PBE+D3(BJ) run on Ga2SeS (space group P63mc), +1.5% biaxial strain in the (0001) plane (remark: doubtful) finished: average high-frequency dielectric constant = 7.276, long-wavelength index of refraction (isotropic average) = 2.697; vs observed: unstrained Ga2SeS (alloy, P63/mmc): electronic permittivity = 6.21 (single-oscillator fit of optical refractive index)
DFT-PBE run on Cd₂BeSSe₂ (space group I-4m2, no. 119) (remark: doubtful) finished: average high-frequency dielectric constant = 6.674, long-wavelength index of refraction (isotropic average) = 2.583
DFT-PBE run on ordered Mg₀.₅Cd₀.₅Se (space group R3m, no. 160) (remark: doubtful) finished: average high-frequency dielectric constant = 5.922, long-wavelength index of refraction (isotropic average) = 2.434
DFT (LDA) run on zinc-blende AlAs (space group F-43m) finished: average high-frequency dielectric constant = 9.476, long-wavelength index of refraction (isotropic average) = 3.078, refractive index difference ne − no = 0.000; vs observed: electronic permittivity = 8.16 (sphalerite, extrapolated to high frequency), refractive index = 3.2 (sphalerite, at 540 nm)
DFT-PBE run on ordered In₀.₅Sc₀.₅N (space group R3m, no. 160) (remark: doubtful) finished: average high-frequency dielectric constant = 7.607, long-wavelength index of refraction (isotropic average) = 2.758
DFT-PBEsol run on β-silicon nitride finished: average high-frequency dielectric constant = 4.329; vs observed: electronic permittivity = 4
PBEsol+D3(BJ) run on ordered W₀.₅Mo₀.₅SeTe (space group P-6m2, no. 187), biaxially strained by -2.25% in the (0001) plane, cell otherwise fixed (remark: doubtful) finished: average high-frequency dielectric constant = 17.75
DFT-PBEsol run on zinc-blende gallium nitride (space group F-43m, no. 216), at the lattice parameters of AlN finished: average high-frequency dielectric constant = 5.515; vs observed: unstrained GaN (zinc blende, F-43m): electronic permittivity = 5.35 (single crystal, 300 K)
DFT-PBE run on Li3N (space group P6/mmm), -1.5% biaxial strain in the (10-10) plane finished: average high-frequency dielectric constant = 5.848
DFT-PBE run on KCuCl2 (space group P4/mmm), on the lattice of AgCuCl2 (remark: doubtful) finished: average high-frequency dielectric constant = 4.758
DFT-PBE run on Sc₄InAlN₆ (space group C2/m, no. 12), under uniaxial strain of -2% in the [001] direction (remark: doubtful) finished: average high-frequency dielectric constant = 9.270, long-wavelength index of refraction (isotropic average) = 3.045
AM05 run on Sr₂PbTiO₆ (space group P4/mmm, no. 123) (remark: doubtful) finished: average high-frequency dielectric constant = 5.845, long-wavelength index of refraction (isotropic average) = 2.417
DFT-PBEsol run on MgTe (space group F-43m) finished: average high-frequency dielectric constant = 5.583, long-wavelength index of refraction (isotropic average) = 2.363, refractive index difference ne − no = 0.000
DFT-PBEsol run on Na₂PdC₂ (space group P-3m1, no. 164), biaxially strained by +1.2% in the (0001) plane (remark: doubtful) finished: average high-frequency dielectric constant = 7.898, long-wavelength index of refraction (isotropic average) = 2.810
DFT-PBE run on zinc-blende boron phosphide finished: average high-frequency dielectric constant = 9.115, long-wavelength index of refraction (isotropic average) = 3.019, refractive index difference ne − no = 0.000; vs observed: electronic permittivity = 8.2 (zinc-blende), refractive index = 3.34 (at 458 nm, 298 K, Brewster angle)
DFT-PBEsol run on Cs2AgInCl6 double perovskite (space group Fm-3m), +2% uniaxial strain along [111], other dimensions held (remark: doubtful) finished: average high-frequency dielectric constant = 3.934, long-wavelength index of refraction (isotropic average) = 1.984
PBE+D2 run on rutile-type silica finished: average high-frequency dielectric constant = 3.448; vs observed: SiO2 (phase not stated): electronic permittivity = 2.3 (from n squared)
RPBE run on chalcopyrite magnesium silicon nitride (space group I-42d, no. 122) finished: average high-frequency dielectric constant = 4.401
DFT-PBEsol run on ordered ZnS₀.₅Se₀.₂₅Te₀.₂₅ (space group Pmm2, no. 25), biaxially strained by -3% in the (010) plane (remark: doubtful) finished: average high-frequency dielectric constant = 7.355, long-wavelength index of refraction (isotropic average) = 2.712
DFT-PBE run on cubic strontium titanate, biaxially strained by +3% in the (001) plane, cell otherwise fixed finished: average high-frequency dielectric constant = 6.336; vs observed: unstrained SrTiO3 (Pm-3m): electronic permittivity = 6.2 (from n squared)
DFT-PBEsol run on rock-salt lithium bromide (space group Fm-3m, no. 225) finished: average high-frequency dielectric constant = 3.569, long-wavelength index of refraction (isotropic average) = 1.889, refractive index difference ne − no = 0.000; vs observed: electronic permittivity = 3.16 (NaCl structure, 290 K), refractive index = 1.78 (rocksalt, single crystal)
PBE+D3(BJ) run on RbCl (space group Fm-3m), on the lattice of KCl finished: average high-frequency dielectric constant = 2.525, long-wavelength index of refraction (isotropic average) = 1.589, refractive index difference ne − no = 0.000; vs observed: unstrained RbCl (NaCl structure, Fm-3m): electronic permittivity = 2.19 (square of refractive index); unstrained RbCl (rocksalt, Fm-3m): refractive index = 1.49 (single crystal)
DFT-PBEsol run on InSc₂BN₄ (space group Cm, no. 8), biaxially strained by +1.5% in the (010) plane, cell otherwise fixed (remark: doubtful) finished: average high-frequency dielectric constant = 8.306, long-wavelength index of refraction (isotropic average) = 2.882
DFT-PBEsol run on cubic perovskite barium stannate, input structure: Amm2 (No. 38) (remark: doubtful) finished: average high-frequency dielectric constant = 5.117; vs observed: electronic permittivity = 3.3 (single crystal, 298 K, flux-grown)
DFT (LDA) run on fluorite-type barium fluoride, under uniaxial strain of -0.8% in the [111] direction finished: average high-frequency dielectric constant = 2.375; vs observed: unstrained BaF2 (Fm-3m): electronic permittivity = 2.16
DFT-PBEsol run on ideal β-cristobalite germanium dioxide finished: average high-frequency dielectric constant = 2.379; vs observed: GeO2 (P42/mnm): electronic permittivity = 4.1 (in the basal plane)
DFT-PBE run on TiSiC₂ (space group P6₃mc, no. 186) (remark: doubtful) finished: average high-frequency dielectric constant = 14.65, long-wavelength index of refraction (isotropic average) = 3.828
DFT-PBEsol run on cubic barium zirconate (space group Pm-3m, no. 221) finished: average high-frequency dielectric constant = 4.944; vs observed: electronic permittivity = 4
DFT-PBE run on chalcopyrite silver gallium sulfide, Cc input geometry (remark: doubtful) finished: average high-frequency dielectric constant = 7.234, long-wavelength index of refraction (isotropic average) = 2.690; vs observed: electronic permittivity = 5.7 (optical reflectivity), refractive index = 2.4 (chalcopyrite, mid-infrared)
DFT-PBE run on hafnium germanate (space group P-4m2, no. 115) (remark: doubtful) finished: average high-frequency dielectric constant = 5.864, long-wavelength index of refraction (isotropic average) = 2.421
DFT-PBE run on ordered Sc₀.₅Al₀.₅N (space group P4/mmm, no. 123), biaxially strained by +2% in the (001) plane, cell otherwise fixed (remark: doubtful) finished: average high-frequency dielectric constant = 9.033
DFT-PBEsol run on alpha-cesium chloride finished: average high-frequency dielectric constant = 2.974, long-wavelength index of refraction (isotropic average) = 1.724, refractive index difference ne − no = 0.000; vs observed: electronic permittivity = 2.6 (square of refractive index), refractive index = 1.62 (cubic, single crystal, at 2000 nm, 298 K)